Simulation summary

Within PBE, Ti2VB2 in P4/mbm is found to have a V/N of 11.2 A^3/atom.

Within r²SCAN, AgHf2IrTe4 in Fd-3m is found to have an incompressibility of 67 GPa.

Within PBE+U, LiCrVO4F in P-1 is found to have a D_calc of 3.31 g cm⁻³.

Tl2Hf5Se8Br6 in P-3 was studied in HSE06, where its calculated VBM–CBM gap equals 1.25 eV.

Within r²SCAN, TiMoBe4 in F-43m is found to have an incompressibility of 165 GPa.

Within r2SCAN+rVV10, KTaCl6 in C2/m is found to have a V/N of 28.8 A^3/atom.

Within r²SCAN, Ba2HgMoO6 in R-3 is found to have a D_calc of 7.38 g cm⁻³, a formation energy with respect to competing phases of 80 meV atom⁻¹ and an energy of cohesion of 5.01 eV atom⁻¹.

β-strontium dibromide in Fm-3m was studied in r2SCAN+rVV10, where its rigidity modulus equals 12 GPa and its elastic modulus equals 32 GPa.

Within PBE, La3Sn5 in Cmcm is found to have a heat of formation of -0.73 eV atom⁻¹.

Rb2PtI6 (rubidium hexaiodoplatinate(IV)) in P4/mnc was studied in r2SCAN+rVV10, where its heat of formation equals -0.91 eV atom⁻¹.

Within r²SCAN, NaCuPdBr6 in R3 is found to have a D_calc of 4.57 g cm⁻³, a formation energy with respect to competing phases of 51 meV atom⁻¹ and an energy of cohesion of 2.55 eV atom⁻¹.

Cs2NaTaTe4 in C2 was studied in HSE06, where its calculated minimum direct energy gap equals 2.19 eV.

MoRe2Se4 in P-1 was studied in r²SCAN, where its net magnetic moment μ equals 0.00 μB/atom.

Within r²SCAN, LiCuSi in Cmcm is found to have a heat of formation of -0.20 eV atom⁻¹.

K3Fe4Cl12 in P1 was studied in r2SCAN+U+rVV10, where its largest atomic magnetic moment equals 3.91 μB, its net magnetization equals 0.00 T and its energy advantage of parallel spin alignment over the best alternative arrangement equals -2 meV per magnetic atom.

Ta2TcFe in Fm-3m was studied in PBE, where its net magnetic moment μ equals 0.00 μB/atom.

KBeP in P-6m2 was studied in r²SCAN, where its heat of formation equals -0.56 eV atom⁻¹.

Within HSE06, CsSr2InCl6 in R3 is found to have a calculated VBM–CBM gap of 4.75 eV.

Within r²SCAN, Zr3Rh in I-42m is found to have a net magnetic moment μ of 0.07 μB/atom.

Within an optimally tuned hybrid with spin-orbit coupling, Tl2CdF4 in I4/mmm is found to have a calculated VBM–CBM gap of 6.80 eV.

LaSCl (lanthanum sulfochloride) in Pnma was studied in PBE, where its net magnetic moment μ equals 0.00 μB/atom.

Within HSEsol, K2SiP2 in Ibam is found to have a calculated VBM–CBM gap of 1.91 eV.

Within r²SCAN, LiMnNbTe4 in I-4 is found to have a V/N of 35.0 A^3/atom.

Ta4ReRu3 in R-3m was studied in PBE, where its net magnetic moment μ equals 0.00 μB/atom.

Within r2SCAN+rVV10, ThCl3 (thorium(III) chloride) in P6_3/mmc is found to have a V/N of 32.5 A^3/atom.

Within PBEsol+DMFT at 600 K, Y2V2O3S2 in I4/mmm (double counting: following, kelvin: 600) is found to have a minimum of the magnetic-ion character at the VBM and at the CBM (DMFT, 0 if gapless or if the gap is set by a wide band) of 77 %.

Within r²SCAN, AlBO3 in C2/m is found to have a V/N of 7.7 A^3/atom. As measured, AlBO3 (R-3c) has a volume of 7.91 Å³/atom (diffraction).

Within HSE06, CsPbBiF6 in C2/m is found to have a calculated VBM–CBM gap of 5.09 eV.

Within HSE06, cubic perovskite cesium calcium tribromide in Pm-3m is found to have a calculated VBM–CBM gap of 5.72 eV.

YMn4Au3 in P4/mmm was studied in r²SCAN, where its D_calc equals 10.66 g cm⁻³, its formation energy with respect to competing phases equals 42 meV atom⁻¹, its energy of cohesion equals 3.87 eV atom⁻¹ and its total DOS at the Fermi energy equals 0.37 per eV per atom.

Within r²SCAN, NaEuMo2O8 in I-4m2 is found to have a heat of formation of -2.43 eV atom⁻¹.

Within HSE06, elpasolite Rb2KGaF6 in Fm-3m is found to have a calculated minimum direct energy gap of 8.29 eV, a D_calc of 3.74 g cm⁻³ and a formation energy with respect to competing phases of -13 meV atom⁻¹.